{"formula": "triclinic C₄H₅N₃Te", "sg": "P1̄", "xc": "DFT-LDA", "remark": "doubtful: it includes the strain energy of another functional's geometry", "E_f [eV atom⁻¹]": 0.0}
{"formula": "orthorhombic Al₃Ru₄Ti", "sg": "Fmmm", "xc": "GGA-PBEsol", "remark": "doubtful: it relaxed to a cell whose proportions differ from the given one's by over 8%", "DOS near EF (about ±0.4 eV) [states/eV per atom]": 0.682}
{"formula": "hexagonal PdRhAs", "sg": "P6̄2m", "case": "-1% uniaxial strain along [0001]", "xc": "r²SCAN", "volume [Å^3/atom]": 15}
{"formula": "trigonal CdPb₅Se₃Te₃", "sg": "P3m1", "case": "-4.5% biaxial strain in the (11-20) plane", "xc": "PET-MAD-S 1.6 (machine-learned potential)", "volume [Å^3/atom]": 30}
{"formula": "tetragonal Al₂OsB₂", "sg": "P4/mbm", "xc": "HSE", "bulk modulus B0 [GPa]": 246}
{"formula": "tetragonal ZnTe", "sg": "P4₂/mnm", "xc": "r2SCAN+D3(BJ)", "calculated energy band gap [eV]": 2.0, "observed": "ZnTe (zincblende, F-43m): band gap = 2.3 eV"}
{"formula": "trigonal Bi₂NiSr₃O₉", "sg": "P3̄m1", "xc": "r²SCAN", "volume [Å^3/atom]": 14}
{"formula": "tetragonal NbZr₂Sb", "sg": "P4/mmm", "xc": "SOGGA", "DOS near EF (about ±0.2 eV) [states/eV per atom]": 0.591, "average band velocity magnitude at EF [10⁵ m/s]": 4.134}
{"formula": "tetragonal Mn₂ThSi₂", "sg": "I4/mmm", "case": "spins up-up-down", "xc": "HSE", "calculated energy band gap [eV]": 0.0}
{"formula": "cubic GaSe", "sg": "Fm3̄m", "xc": "MS-B86bl", "volume [Å^3/atom]": 21, "observed": "GaSe (P63/mmc): volume = 24.24 Å³/atom (diffraction)"}
{"formula": "rhombohedral CdPbSTe", "sg": "R3m", "case": "-1.5% biaxial strain in the (0001) plane", "xc": "HSE", "calculated energy band gap [eV]": 0.5}
{"formula": "SrScAgTe3", "sg": "Cmcm", "xc": "GGA-PBEsol", "remark": "without LO-TO splitting", "highest phonon wavenumber at q = 0 (without LO–TO splitting) [cm-1]": 210}
{"formula": "monoclinic Zn₇S₂Se₂Te₃", "sg": "C2/m", "xc": "r²SCAN", "E_f [eV atom⁻¹]": -0.4}
{"formula": "rhombohedral BiSc₂LiO₆", "sg": "R3", "case": "-0.75% biaxial strain in the (0001) plane", "xc": "BEEF-vdW", "total energy per atom referenced to zero strain [meV atom⁻¹]": 1.235, "average in-plane stress (tensile positive) [GPa]": -1.892}
{"formula": "Li2MgSiS2Te2", "sg": "C2", "xc": "GGA-PBEsol", "volume [Å^3/atom]": 24}
{"formula": "trigonal Pt₃TiS₄Se₄", "sg": "P3m1", "case": "at 1 GPa", "xc": "HSE06+D3(BJ)", "calculated energy band gap [eV]": 0.0}